DFT results

Q: What does SCAN give for Mg3Cd (P63/mmc)?
A: The P-wave velocity is 4.58 km/s, the transverse acoustic velocity is 2.50 km/s and the Debye temperature (ΘD) is 301 K.
Measurements on it find a Debye temperature of 290 K (calorimetric, low-temperature limit).

Q: What does optB88-vdW give for pyrite FeS₂ (No. 205)?
A: The P-wave velocity is 8.14 km/s, the transverse acoustic velocity is 5.16 km/s and the Debye temperature (ΘD) is 708 K.
When it is measured, the longitudinal speed of sound is 8.1 km/s (pyrite, isotropic polycrystalline average), the transverse speed of sound is 5030 m/s, or 5.03 km/s (pyrite) and the Debye temperature is 645 K (calorimetric, from T^3 region of heat capacity).

Task: estimate the SCAN result for KF (Fm-3m).
Answer: P-wave velocity 4.85 km/s, transverse acoustic velocity 2.64 km/s and Debye temperature (ΘD) 323 K
Experiment gives it a longitudinal speed of sound of 4.641 km/s (298 K), a transverse speed of sound of 2.587 km/s (298 K) and a Debye temperature of 336 K (measured at about half the Debye temperature).

Q: What does optB86b-vdW give for C15 Bi₂Cs?
A: The P-wave velocity is 2.43 km/s, the transverse acoustic velocity is 1.22 km/s and the Debye temperature (ΘD) is 122 K.
In experiments on it, the Debye temperature is 123 K (single crystal, calorimetric, low-temperature specific heat).